DFT results

When ScP (Pm-3m) is calculated with DFT-r2SCAN, the E_form is -1.0 eV per atom. Experiment gives ScP (Fm-3m) a formation enthalpy of -343 kJ/mol (298 K, Knudsen effusion at 1767-2209 K). We ran rVV10 on C6Br6 (P21/c) and found that its atomic volume is 21 Å^3/atom. We ran B3PW91 on ordered Cd0.25Mg0.5Zn0.25S (P3m1) (ordered P3m1 structure with 30% unlike-atom pairs) (remark: doubtful: it includes the strain energy of another functional's geometry) and found that its E − E(P3m1 order, 20% unlike pairs) is -0.265 meV per atom. When Hf2MnIr2NiAl2 (P-4m2) (cell parameters taken from Ti2MnIr2NiAl2) is calculated with DFT (LDA), the near-Fermi-level density of states (DOS, window half-width ≈ 0.2 eV) is 0.462 states/eV per atom. We ran DFT-r2SCAN on V (Im-3m) (+2.25% uniaxial deformation along [111]) and found that its unit-cell parameter a is 2.986 Å, its mass density is 6.359 g/cm³, its nearest-neighbor distance averaged over all atoms is 2.567 Å, its min. V–1NN distance is 2.567 Å, its longest V bond length in the first coordination shell is 2.642 Å and its average transverse strain is -1.014 %. In experiments on unstrained V (Im-3m), the density is 6.1 g/cm³ (293 K). In experiments on unstrained V (bcc, Im-3m), a = 3.04 Å (298 K). We ran MACE-MPA-0 (machine-learned potential) on Fe6GaGe2 (P-62m) and found that its min. optical phonon freq. at Γ (imag. as negative) is 31.78 1/cm. When n-decane (C10H22) (at 1.5 GPa) is calculated with CAM-B3LYP, the theoretical smallest valence-to-conduction band gap at the same k-point is 11.59 eV. When cristobalite-type GeO2 (P41212) (-1% uniaxial deformation along [100]) is calculated with DFT-PBEsol, the theoretical E_gap is 3.4 eV. Experimentally, unstrained GeO2 (rutile, P42/mnm) has a band gap of 4.68 eV (10 K, optical absorption).